Simulation summary

CaY6ZrCON6 (P4/mmm, tetragonal); r2SCAN+rVV10; incompressibility 171 GPa
Ni8PdPt3Ir4O32 (P2); r2SCAN; calculated density 8.65 g/cm3; E_compound − E_competing phases 60 meV/atom; E_coh 4.50 eV atom⁻¹; N(E_F) 0.29 per eV per atom
Ta41Sb8Se8 (P4/mmm); r2SCAN (remark: the magnetic order is undecided); maximum local magnetic moment 0.70 Bohr magnetons; saturation magnetization 0.00 T; magnitude of the spin polarisation of the Fermi-level density of states 0.00 %; ferromagnetic stabilization energy relative to the lowest competing magnetic order -3 meV per magnetic atom
sodium silver scandium oxide NaAgSc2O4 (P63/mmc, hexagonal); r2SCAN+rVV10; electron density-of-states effective mass 3.72 m_0; m*_DOS,h 15.95 m_0; minimum interband spacing to the next-higher band over near-edge electron states 0.00 eV; m*_e along the lightest axis 2.64 m_0; electron effective mass in the heaviest direction 5.49 m_0; absolute CBM offset between spin channels 0.00 eV
lutetium yttrium nitride Lu3YN4 (P63/mmc, hexagonal); r2SCAN; volume 16.0 Å3/atom
sodium gallium tin phosphide NaGaSnP2 (R3m, rhombohedral); r2SCAN+rVV10; net magnetic moment μ 0.00 μB per atom
lanthanum tantalum oxide LaTaO4 (Pna21, orthorhombic); r2SCAN; ε_s 49.7 [experiment: LaTaO4 (monoclinic P21/c): static permittivity 21.2 (ceramic, 300 K, infrared reflectivity fit)]
calcium tantalum nitride CaTaN2 (Pnma, orthorhombic); r2SCAN; rigidity modulus 107 GPa; elastic modulus 268 GPa
Cs2GeTeS2 (C2/m, monoclinic); r2SCAN+rVV10; ΔH_f -1.02 eV atom⁻¹
sodium mercury telluride Na2HgTe (Fm-3m, cubic); r2SCAN; clamped-ion permittivity ε_∞ computed with the r2SCAN functional 8.86
magnesium manganese oxide Mg7Mn2O10 (C2, monoclinic); HSE06; volume 9.7 Å3/atom
ZnGa5TiN7 (Cm), (010) surface; r2SCAN; surface energy 1.95 J m-2
niobium molybdenum oxide NbMoO4 (Pbcn, orthorhombic); r2SCAN; rigidity modulus 98 GPa; elastic modulus 259 GPa
cesium titanium tungsten oxide Cs2TiW3O12 (R3m, rhombohedral); r2SCAN; net magnetic moment μ 0.00 μB per atom
titanium tungsten nitride TiWN2 (P-6m2, hexagonal), (10-12) face; r2SCAN; surface energy 2.87 J m-2
RePt8 intermetallic (I4/mmm, tetragonal), (110) face; r2SCAN; workfunction 5.58 eV